First-principles data

With Tersoff (force field), we obtain for silica (P6422) (-0.5% [11-20] uniaxial strain) an average volume per atom of 14.3 Å3/atom. Measurements on unstrained SiO2 (P6222) find a volume of 13.23 Å³/atom (diffraction). Calculations on fcc molybdenum with r2SCAN yield an average volume per atom of 15.9 Å3/atom. Experiment gives Mo (Im-3m) a volume of 15.58 Å³/atom (diffraction). Calculations on V2CN (P4/mmm) (under biaxial strain of -2.4% in the (110) plane) with LDA yield an average volume per atom of 8.2 Å3/atom. With PBE, we obtain for Ni2Ge (P63/mmc) (at 15 GPa) an average volume per atom of 11.1 Å3/atom. With r2SCAN, we obtain for CsBiF6 (R-3) an average volume per atom of 18.7 Å3/atom. In experiments on CsBiF6 (R-3), the volume is 18.78 Å³/atom (diffraction). Calculations on Ga2ScInO6 (R3) (-2% biaxial strain in the (0001) plane) with PET-OMat-S (machine-learned potential) yield an average volume per atom of 11.1 Å3/atom. With PBE+D3(BJ), we obtain for tantalum diselenide (C2/m) an average volume per atom of 21.0 Å3/atom. In the lab, TaSe2 (P63/mmc) shows a volume of 21.67 Å³/atom (diffraction). With Stillinger-Weber (force field), we obtain for Cd2ZnSSe2 (Cm) (under biaxial strain of -2% in the (100) plane) an average volume per atom of 24.3 Å3/atom. Calculations on Zr4Al3C6 (P63/mmc) with PET-OMat-S (machine-learned potential) yield an average volume per atom of 12.4 Å3/atom. With PBE+D3(BJ), we obtain for Mo4S5Se3 (Pm) (under biaxial strain of -1.6% in the (001) plane) an average volume per atom of 17.8 Å3/atom. Calculations on In3Na5O4 (Cm) with rev-vdW-DF2 yield an average volume per atom of 21.6 Å3/atom. With SevenNet-l3i5 (machine-learned potential), we obtain for tin monosulfide (Pnma) (+1% [001] uniaxial strain) an average volume per atom of 25.6 Å3/atom. Experimentally, unstrained SnS (Pnma) has a volume of 24.54 Å³/atom (diffraction). Calculations on layered hexagonal aluminum nitride (P63/mmc) (under biaxial strain of +0.75% in the (10-10) plane) with rev-vdW-DF2 yield an average volume per atom of 10.0 Å3/atom. Experiment gives unstrained AlN (P63mc) a volume of 10.43 Å³/atom (diffraction). Calculations on Ga2Al4N3Sb3 (P3m1) (at 1.5 GPa) with r2SCAN+rVV10 yield an average volume per atom of 17.2 Å3/atom. Calculations on Cs2HgTe (Fm-3m) with vdW-DF-C09 yield an average volume per atom of 40.5 Å3/atom. With revPBE, we obtain for hcp scandium (3 GPa) an average volume per atom of 24.0 Å3/atom. Experimentally, Sc (P63/mmc) at ambient pressure has a volume of 25.00 Å³/atom (diffraction).